Calculated properties

Within PET-MAD-S 1.6 (machine-learned potential), CuNb (space group Cmcm) is found to have a K<sub>0</sub> of 165 GPa.

Within GGA-PBE, Pd (space group Fm-3m) is found to have a K<sub>0</sub> of 172 GPa. Experiment gives it a bulk modulus of 189 GPa (isothermal).

Within PET-OMAD-S+D3(BJ) (machine-learned potential), Cs<sub>2</sub>HgTe (space group Fm-3m) is found to have a K<sub>0</sub> of 18 GPa.

Within GGA-PBE, B1 InSe is found to have a K<sub>0</sub> of 50 GPa. As measured, InSe (Fm-3m) has a bulk modulus of 51.2 GPa (rock-salt, high-pressure phase, extrapolated to zero pressure, powder XRD).

AsInO<sub>4</sub> (space group Cmmm) was studied in GGA-PBE, where its K<sub>0</sub> equals 162 GPa.

δ-AlHO<sub>2</sub> (space group Pmn2<sub>1</sub>) was studied in PET-OMAD-S (machine-learned potential), where its K<sub>0</sub> equals 173 GPa. Experiment gives AlHO2 (Pmn21) a bulk modulus of 162.9 GPa (single crystal, Brillouin scattering).

Within r²SCAN, AlIn<sub>2</sub>N<sub>3</sub> (space group P-3m1) is found to have a K<sub>0</sub> of 209 GPa.

CsCl-type AlPt was studied in MEAM (force field), where its K<sub>0</sub> equals 242 GPa.

Within DFT-LDA, B1 InP is found to have a K<sub>0</sub> of 89 GPa. Measurements on it find a bulk modulus of 130 GPa (NaCl, high-pressure phase, extrapolated to zero pressure, ADXD).

Within Stillinger-Weber (force field), HgZnSTe (space group R3m) is found to have a K<sub>0</sub> of 69 GPa.

Within GFN1-xTB (tight binding), Ga5N4As (space group R3m) is found to have a K<sub>0</sub> of 81 GPa.

Within MACE-MPA-0 (machine-learned potential), KO<sub>6</sub>ScZr<sub>2</sub> (space group Amm2) is found to have a K<sub>0</sub> of 121 GPa.

Br<sub>3</sub>ClRb<sub>4</sub> (space group Im-3m) was studied in MACE-MPA-0 (machine-learned potential), where its K<sub>0</sub> equals 17 GPa.

CuInSTe (space group I2<sub>1</sub>2<sub>1</sub>2<sub>1</sub>) was studied in PET-OMat-S (machine-learned potential), where its K<sub>0</sub> equals 52 GPa.

Within GGA-PBEsol, Ga3SbAs2 (space group P3m1) is found to have a K<sub>0</sub> of 61 GPa.

Within GGA-PBE, La<sub>3</sub>Sn (space group Pm-3m) is found to have a K<sub>0</sub> of 43 GPa.